Calculated properties

| formula | symmetry | system | functional | theoretical band gap [eV] | observed |
|---|---|---|---|---|---|
| RbNa2VO4 | I-42m | on the lattice of KNa2VO4 | DD-r2SCANH | 7.60 | - |
| BeZn5Te6 | P3m1 | - | TASK | 2.75 | - |
| PbSrSc₄O₈ | P-31m | at the lattice parameters of BaSrSc₄O₈ | DSH | 5.45 | - |
| Sr₃Ag₂Zn₂Sb₄ | P-3m1 | - | HSE | 0.00 | - |
| C10H8Cl2F2N2Pt | P-1 | at 0.5 GPa | LDA | 2.16 | - |
| Ga₂BN₂Sb | P3m1 | at the lattice parameters of Al₂BN₂Sb | optB88-vdW | 0.00 | - |
| NiPdZn₁₀ | Imm2 | - | PBEsol+DMFT | 0.00 | - |
| LaBaO₂Br | I4mm | - | RS-DDH | 5.19 | - |
| Sr₂FeTaO₆ | P4/mmm | - | r²SCAN | 0.00 | Sr2FeTaO6 (alloy, Pnma): band gap 2.08 eV (nanostructure, diffuse reflectance) |
| HgBe₃S₃Se | Pmm2 | - | B3PW91 | 3.17 | - |
| hexaindium heptasulfide | P2₁/m | - | BEEF-vdW | 0.37 | band gap 0.75 eV (intrinsic dark conductivity) |
| Ti3Ga | I4/mmm | +1% biaxial strain in the (001) plane | WC | 0.00 | - |
| Bi₂Sb₂STe₅ | - | atomically thin sheet | HSE | 1.05 | - |
| EuZnIn | Imm2 | -0.8% biaxial strain in the (001) plane | r²SCAN | 0.00 | - |
| C₇H₈O₂Te | P-1 | uniaxial strain ε = +1.5% along [010] | rev-vdW-DF2 | 2.12 | - |
| Sb₂SSe₂ | Cc | - | HSE | 1.16 | Sb2SSe2 (alloy, Pnma): band gap 1.25 eV (nanostructure, optical absorption) |